First-principles data

Within r2SCAN+SOC, Au2In2SbSn (R3m, #160) is found to have a mean atomic volume of 24.6 Å³ per atom.
ordered Sr0.5Ca0.5Mg2ZnSn (Amm2, #38) was studied in PET-MAD-S 1.6 (machine-learned potential), where its frequency of the lowest Γ-point optical mode (negative values denote imaginary frequencies) equals 69.85 1/cm.
Al5As4Bi3In2 (R3m, #160) (uniaxial strain ∥ [1-100]: +0.8%) was studied in r²SCAN, where its unit cell dimension a equals 4.320 angstrom, its cell parameter along the c axis equals 74.10 angstrom, its theoretical density equals 5.401 g/cc, its mean nearest-neighbour (NN) spacing equals 2.567 angstrom, its minimum first-shell coordination distance d_min of Al equals 2.462 angstrom and its maximum first-shell Al–neighbour separation r_max equals 2.732 angstrom.
Al3CoNiRu (P4mm, #99) (biaxial ε_∥ = +2%, (001) plane) was studied in HSE12, where its DOS near E_F (about ±0.2 eV) equals 0.174 states/eV per atom, its energy difference ΔE with respect to the unstrained lattice equals 12.03 meV per atom and its ⟨σ_∥⟩ (tension positive) equals 7.780 GPa.
AlO3Sb (R3m, #160) was studied in GGA-PBEsol, where its mean atomic volume equals 11.3 Å³ per atom.
La6Sb2Se3S (C2) was studied in HSE, where its computed energy band gap equals 0.00 eV.
Ga3BAs4 (R3m) was studied in HSE, where its computed minimum direct energy gap equals 0.675 eV.
N3TiVZr (Imm2, #44) was studied in AM05 (remark: doubtful: it includes the strain energy of another functional's geometry), where its heat of formation equals -1.76 eV per atom.
Experimentally, SrZnO2 (Pnma) has a volume of 13.90 Å³/atom (diffraction). Within MACE-MPA-0 (machine-learned potential), strontium zinc oxide (Cmcm, #63) is found to have a mean atomic volume of 14.3 Å³ per atom.
CrNY2 (C2/m, #12) was studied in r²SCAN, where its mean atomic volume equals 20.5 Å³ per atom.
Within GGA-PBEsol, ordered K0.5Na0.5TlI2 (P2/m, #10) (uniaxial strain ∥ [100]: -3%) is found to have a mean atomic volume of 39.3 Å³ per atom.
CoNi5 (P4/mmm, #123) (under uniaxial strain of +1.6% in the [110] direction, other dimensions fixed) was studied in MEAM (force field) (remark: without LO-TO splitting), where its highest Γ-point phonon frequency equals 311 1/cm.